r²SCAN+rVV10 run on InGeSbSe4 (R3m), +6.75% shear strain between [11-20] and [0001] finished: ⟨dNN⟩ = 2.680 Å, min. In–1NN distance = 2.662 Å, maximum distance from In to its first-shell neighbors = 2.974 Å
HSE06 run on MoHgInF6 (P312) (remark: without LO-TO splitting) finished: ω_max(Γ) = 667 cm-1
GFN1-xTB (tight binding) run on SnGe7C4 (P3m1), +0.5% uniaxial strain along [11-20] finished: N(E) within ~0.4 eV of EF = 0.139 states/eV per atom, E_strain = 0.135 meV atom⁻¹, σ_uniaxial (tensile > 0) = 0.615 GPa
LDA run on CaPb2Br6 (R-3m) finished: directional harmonic mean hole mass ⟨1/mh*⟩⁻¹ = 0.789 m₀
PBEsol run on Sc6AlGaSi4 (C2/m), +0.8% biaxial strain in the (001) plane finished: N(E) within ~0.4 eV of EF = 0.561 states/eV per atom, E_strain = 1.854 meV atom⁻¹, mean biaxial stress (tension positive) = 1.981 GPa
PET-OMat-S (machine-learned potential) run on ZrTiZnIn (P4mm) (remark: without LO-TO splitting) finished: ω_max(Γ) = 214 cm-1
AM05 run on Pb4S2SeTe (I-4m2) finished: heat of formation = -0.4 eV atom⁻¹
SOGGA run on Ca2MnN2 (C2/m) (remark: not the ground state) finished: heat of formation = -0.8 eV atom⁻¹
r²SCAN+SOC run on ZrNi4Ag (F-43m), -1.2% biaxial strain in the (001) plane finished: N(E) within ~0.2 eV of EF = 0.611 states/eV per atom, E_strain = 3.650 meV atom⁻¹, mean biaxial stress (tension positive) = -3.861 GPa
PET-MAD-S 1.6 (machine-learned potential) run on TaTi2Si3C6 (P3m1) finished: C44 = 79.22 GPa, Poisson's ratio νH in the Hill approximation = 0.260, longitudinal sound velocity vl (polycrystalline) = 8.143 km/s, polycrystalline transverse sound velocity = 4.639 km/s, Debye temperature (elastic) = 673.3 K
PET-MAD-S 1.6 (machine-learned potential) run on NaSbF6 (R-3) finished: cell volume per atom = 15 Å³ per atom; vs lab value: NaSbF6 (Fm-3m): volume = 17.13 Å³/atom (diffraction)
PBEsol0 run on BaSrCa2Sb2O (I4mm), -3.6% biaxial strain in the (001) plane finished: calculated lowest direct bandgap = 1.647 eV, E_strain = 27.87 meV atom⁻¹, mean biaxial stress (tension positive) = -4.591 GPa
PET-MAD-S 1.6 (machine-learned potential) run on ordered MgSe0.5S1.5 (Pm) finished: incompressibility = 59 GPa
HSE06 run on SrMg3SnN4 (Cm), +2.25% biaxial strain in the (001) plane, other dimensions held finished: lowest zone-centre optic mode frequency (negative when imaginary) = 50.99 cm-1
PBEsol+DMFT run on hcp Co (P63/mmc) finished: maximum dynamically screened moment of a d shell in the paramagnetic state = 0.643 μB, largest unscreened (instantaneous) d-shell local moment = 1.583 μB, quasiparticle mass renormalisation = 2.006
HSE12s run on ordered Ga0.5Al0.5Sb (R3m) finished: calculated lowest direct bandgap = 1.267 eV